First-principles data

MnSc2CrO7 (C2/m)
functional: r²SCAN+U
site magnetic moment (max.): 2.67 μB
saturation magnetisation μ_0M_s: 0.52 T
energetic preference for ferromagnetism over the lowest-lying alternative ordering: 10 meV per magnetic atom

CaTiSi2O6 (C2/c)
functional: r2SCAN meta-GGA
density: 3.50 g cm⁻³
energy relative to the most stable decomposition products: 102 meV per atom
cohesive energy per atom: 6.34 eV/atom

AlBNi (Pnma)
functional: GGA-PBE
cell volume per atom: 10 Å³ per atom

CuGa2Pt5 (I4/mmm), treated as non-magnetic
functional: r2SCAN meta-GGA
shear modulus μ: 88 GPa
modulus of elasticity: 233 GPa

tetragonal CsPb2Br5 (I4/mcm)
functional: r²SCAN+rVV10
heat of formation: -1.3 eV/atom

skutterudite CeFe4P12, compare: mixture
functional: RPBE
DFT-RPBE band gap energy E_g: 0.43 eV
experiment: band gap = 0.15 eV (optical spectroscopy)

Lu(OH)3 (P63)
functional: r²SCAN+D4
cell volume per atom: 9 Å³ per atom

Np2Ru2Sn (P4/mbm)
functional: GGA-PBE
heat of formation: -0.1 eV/atom

NaVW2O8 (P2)
functional: r2SCAN meta-GGA
heat of formation: -2.4 eV/atom

Tl3SnS4 (I-43m)
functional: r2SCAN meta-GGA
cell volume per atom: 27 Å³ per atom

potassium aurate (Cmcm)
functional: r2SCAN meta-GGA
electronic dielectric permittivity ε_el (r2SCAN meta-GGA): 3.48

In4Pt5Th2 (R3m)
functional: r2SCAN meta-GGA
heat of formation: -0.9 eV/atom